| Crystal | Space group | System | Functional | Remark | Result | measured |
|---|---|---|---|---|---|---|
| monoclinic ZrSnSi2SO7 | Cm, No. 8 | - | GGA-PBE | - | directionally averaged hole effective mass (harmonic mean) 1.382 m_0; mixing energy relative to Zr2Si2SO7 and Sn2Si2SO7 in the Cm structure -28.81 meV atom⁻¹ | - |
| chalcopyrite copper gallium diselenide | - | (110) facet, slab thickness = 12.0 Å | GGA-PBE | - | specific surface energy 0.33 J/m2 | - |
| rhombohedral BAlP2 | R3m, No. 160 | (11-20) facet, slab thickness = 3.5 Å | PBE+D3 | - | ionization potential (IP) 5.67 eV | - |
| delta-titanium hydride | - | (110) facet, slab thickness = 4.6 Å | r²SCAN | - | density of electronic states g(E) within roughly 0.2 eV on either side of the Fermi level 0.526 states/eV per atom | - |
| CuPt-ordered InGaSb2 | R3m | (11-20) surface, 11.4 Å film | r²SCAN | - | specific surface energy 0.46 J/m2 | - |
| triclinic SiSn | P1, No. 1 | neutral native tin interstitial (Sn(i)), Si-rich environment, 24 atoms per supercell | GGA-PBE | doubtful: it includes the strain energy of another functional's geometry | formation energy E_f 1.86 eV | - |
| rutile manganese(II) fluoride | P42/mnm, No. 136 | neutral hydrogen at an interstitial site (H(i)), 24-atom host supercell | AM05 | doubtful | largest local magnetic moment (spin contribution) 4.067 Bohr magnetons | - |
| orthorhombic Ni4GeSi | Pmn21, No. 31 | (100) facet, slab thickness = 7.5 Å | DFT-LDA | doubtful: it includes the strain energy of another functional's geometry | specific surface energy 2.26 J/m2 | - |
| orthorhombic vanadium tungsten silicide VW2Si6 | Fmmm, No. 69 | - | GGA-PBE | - | formation energy -0.37 eV per atom | - |
| hexagonal Sc2Al intermetallic | P63/mmc, No. 194 | (10-10) facet, slab thickness = 16.8 Å | MACE-MPA-0 (machine-learned potential) | - | specific surface energy 1.41 J/m2 | - |
| Li2O | Fm-3m | (111) surface, 10.7 Å film | HSE06@PBE | - | electron affinity 0.90 eV | - |
| Zr2CSn MAX phase | P63/mmc, No. 194 | (11-20) facet, slab thickness = 6.8 Å | GGA-PBE | - | specific surface energy 1.90 J/m2 | - |
| WC-type niobium nitride | - | ε_biaxial = -0.5%, strain plane (0001) | GGA-PBE | - | density of electronic states g(E) within roughly 0.4 eV on either side of the Fermi level 0.127 states/eV per atom | - |
| rhombohedral magnesium tin arsenide MgSnAs2 | R3m, No. 160 | (11-20) facet, slab thickness = 4.3 Å | r²SCAN | doubtful: it includes the strain energy of another functional's geometry | specific surface energy 0.48 J/m2 | - |
| orthorhombic Nb2AsP | Imm2, No. 44 | (010) facet, slab thickness = 3.4 Å | WC | - | ionization potential (IP) 4.86 eV | - |
| fluorite-type purple plague | - | - | r²SCAN | - | volume per atom 18.1 A^3/atom | volume 18.00 Å³/atom (diffraction) |